Benchmark for CuNbO3 (C2/m)

Volume. Calculations give 13.45 Å³/atom with r²SCAN+D3(BJ)-ATM, 13.76 Å³/atom with MACE-MPA-0+D3(BJ) (machine-learned potential), 13.72 Å³/atom with the RPA on the volume (on r²SCAN's orbitals), 13.69 Å³/atom with r²SCANh, 14.79 Å³/atom with SevenNet-l3i5 (machine-learned potential), 13.82 Å³/atom with GGA-PBEsol, 13.62 Å³/atom with PET-MAD-S 1.6 (machine-learned potential), 13.76 Å³/atom with r²SCAN, 14.5 Å³/atom with GGA-PBE, 13.27 Å³/atom with r²SCAN+rVV10+SOC, 13.3 Å³/atom with r²SCAN+D3(BJ), 14.04 Å³/atom with HSE, 14.52 Å³/atom with SevenNet-0 (machine-learned potential) and 12.75 Å³/atom with PET-OMAD-S+D3(BJ) (machine-learned potential). Experiment gives 13.54 Å³/atom (diffraction).

Band gap. Calculations give 1.23 eV with r²SCAN, 0.67 eV with mBJ, 1.25 eV with r²SCAN+D3(BJ)-ATM, 2.26 eV with RS-DDH, 2.39 eV with GW (G0W0 from r²SCAN), 2.24 eV with HSE, 1.27 eV with r²SCAN+rVV10, 1.12 eV with DFT-LDA, 1.07 eV with GGA-PBE, 3.11 eV with DD-RSH-CAM with spin-orbit coupling, 2.20 eV with HSE06, with r²SCAN's spin-orbit correction, 1.73 eV with r²SCAN+U, 1.47 eV with TASK and 1.10 eV with GGA-PBEsol. Measurements give 2.0 eV (monoclinic).

Direct gap. Calculations give 2.69 eV with evGW0@r²SCAN, 1.51 eV with TASK, 2.40 eV with HSEsol, 2.43 eV with GW (G0W0 from r²SCAN), 0.71 eV with mBJ, 1.15 eV with GGA-PBEsol, 1.12 eV with GGA-PBE, 1.27 eV with r²SCAN, 1.17 eV with DFT-LDA, 1.09 eV with rev-vdW-DF2, 2.65 eV with B3LYP, 1.27 eV with r²SCAN+D3(BJ), 2.52 eV with DD-r²SCANH and 2.26 eV with HSE. Experiment gives 2.09 eV (smallest direct gap, powder, diffuse reflectance).